Computed values

compound & space group & case & method & remark & result & experimental value \\
\hline
MgZn2O3 & P3m1, trigonal & - & r2SCAN & - & a-axis length 3.250 Å; lattice constant c 15.49 Å; crystallographic density D_x 4.758 g/cm³; ⟨d_NN⟩ 1.970 Å & - \\
HfTaZr & Imma, orthorhombic & - & RPA@r2SCAN & doubtful: it includes the strain energy of another functional's geometry & energy per atom referenced to the P3m1 structure 173.6 meV per atom & - \\
niobium digermanide & I4/mmm, tetragonal & (001) in-plane biaxial strain of +0.75% & MACE-MPA-0 (machine-learned potential) & - & average volume per atom 16.9 Å^3/atom & - \\
PbZnTe2 & R3m, rhombohedral & - & rVV10 & without LO-TO splitting & ω_max(Γ) 189 cm^-1 & - \\
CoN & F-43m & +2% biaxial strain in the (110) plane, other dimensions held & PBEsol & - & D(E) averaged from about 0.2 eV below to about 0.2 eV above E_F 0.750 states/eV per atom; average band velocity magnitude at E_F 4.828 10⁵ m/s; strain-induced change in total energy 12.09 meV per atom; half-trace of the in-plane stress tensor (compression negative) 10.92 GPa & - \\
CaIn2I4 & C2/m, monoclinic & - & PBEsol & - & average volume per atom 38.6 Å^3/atom & - \\
dysprosium pyrosilicate & C2/m, monoclinic & - & PBEsol & - & maximum atom-resolved spin moment 4.838 Bohr magnetons & - \\
Ga4Al3P3Sb4 & R3m & - & SevenNet-0 (machine-learned potential) & without LO-TO splitting & ω_max(Γ) 406 cm^-1 & - \\
Mg2Hf2Pt4SbAs3 & C2, monoclinic & (001) in-plane biaxial strain of -2.4% & r2SCAN & - & a-axis length 8.482 Å; b 12.09 Å; lattice constant c 6.129 Å; crystallographic density D_x 11.10 g/cm³; ⟨d_NN⟩ 2.620 Å; minimum distance from Mg to its nearest neighbors 2.605 Å & - \\
hexagonal trinickel nitride & - & - & HSE06 & - & average volume per atom 9.6 Å^3/atom & - \\
Ag2CoSnS4 & I-4, tetragonal & - & r2SCAN+rVV10 & - & net magnetization 0.00 Bohr magnetons per atom & - \\
perovskite potassium zinc trifluoride & - & - & PBEsol & without LO-TO splitting & ω_max(Γ) 422 cm^-1 & highest zone-centre phonon = 440 cm⁻¹ (cubic perovskite, highest of three infrared-active f1u modes, infrared absorption) \\
Sc3Hf2TaCo6 & Cmmm & - & PBEsol & - & lowest Γ-point phonon frequency excluding acoustic modes (imaginary reported as negative) 84.23 cm^-1 & - \\
palladium diselenide & Pa-3, cubic & 6 GPa & SG4 & - & average volume per atom 18.2 Å^3/atom & PdSe2 (Pbca) at ambient pressure: volume = 21.20 Å³/atom (diffraction) \\
Co5NiCu4 & P3m1 & - & HSE06 & - & net magnetization 1.04 Bohr magnetons per atom & - \\
CaHfSiGeO7 & P1, triclinic & - & MACE-MPA-0+D3(BJ) (machine-learned potential) & - & average volume per atom 13.0 Å^3/atom & - \\